Simulation summary

Task: estimate the GGA-PBEsol result for Cd$_3$Zn$_3$SeTe$_5$ (P3m1) (+1% [0001] uniaxial strain) (remark: without LO-TO splitting).
Answer: highest-frequency Γ mode without LO–TO splitting 214 1/cm

Task: estimate the optPBE-vdW result for ZrSSe (C2/m).
Answer: calculated E$_{gap}$ 0.4 eV
In experiments on ZrSSe (alloy, P-3m1), the band gap is 1.32 eV (optical absorption).

Q: What does r²SCAN give for MgCdZn$_2$TeSe$_3$ (Cm)?
A: The static k value is 9.

Q: What does LDA give for Rb$_3$YI$_6$ (R$\bar{3}$)?
A: The atomic volume is 45 A^3/atom.

Q: What does rVV10 give for As$_2$S$_2$Se (R$\bar{3}$m)?
A: The formation enthalpy is -0.1 eV atom⁻¹.

Q: What does HSE give for RbCsAuBi (Ama2)?
A: The calculated smallest direct gap is 1.274 eV, the G$_{Hill}$ is 4.68 GPa, the E$_{Hill}$ is 12.50 GPa, the Poisson's ratio (Hill) is 0.336, the longitudinal wave velocity of the polycrystalline aggregate is 1.772 km s⁻¹ and the transverse wave speed c$_T$ in a polycrystalline solid is 0.881 km s⁻¹.

Q: What does r²SCAN give for Cs2CaCl2I2 (I4/mmm)?
A: The static k value is 6.

Q: What does WC give for MgYAlGe$_2$ (P3m1)?
A: The DOS within ~0.2 eV of E$_F$ is 0.171 states/eV per atom.

Task: estimate the r²SCAN result for TiRuSi (I4mm).
Answer: formation enthalpy -0.6 eV atom⁻¹

Q: What does PET-OMat-S (machine-learned potential) give for RuNiGe$_2$ (Fm$\bar{3}$m)?
A: The C$_{11}$ is 142.1 GPa, the C$_{12}$ is 157.3 GPa and the C$_{44}$ is 11.52 GPa.

Q: What does GGA-PBEsol give for L12-ordered Au$_3$Cu ((110) biaxial strain, ε = +2%)?
A: The calculated E$_{gap}$ is 0.0 eV.
Measurements on unstrained Au3Cu (ordered L1_2, Pm-3m) find a band gap of 0 eV (metallic, no gap).

Task: estimate the GGA-PBEsol result for IrAuCu$_2$ (R3m) (remark: without LO-TO splitting).
Answer: highest-frequency Γ mode without LO–TO splitting 255 1/cm

Task: estimate the r²SCAN result for Ta$_3$NbAs$_4$ (C2).
Answer: incompressibility 184 GPa

Q: What does rVV10 give for MoSnS$_2$Se$_2$ (P$\bar{6}$m2) (remark: doubtful: it relaxed to a cell whose proportions differ from the given one's by over 8%)?
A: The DOS within ~0.2 eV of E$_F$ is 0.357 states/eV per atom, the G$_{Hill}$ is 10.83 GPa, the E$_{Hill}$ is 30.02 GPa, the C$_{11}$ is 100.5 GPa, the C$_{12}$ is 48.56 GPa and the C$_{13}$ is 20.10 GPa.

Task: estimate the HSE result for Pd$_8$TeS (P$\bar{4}$) ((001)-plane biaxial strain: -2.4%, cell clamped out of plane).
Answer: DOS within ~0.2 eV of E$_F$ 0.324 states/eV per atom, strain energy 19.39 meV/atom and average in-plane normal stress (+ tensile, − compressive) -8.790 GPa

Task: estimate the r2SCAN+rVV10 result for MoSeTe (R3m) ((0001) biaxial strain, ε = +3%).
Answer: calculated smallest direct gap 1.108 eV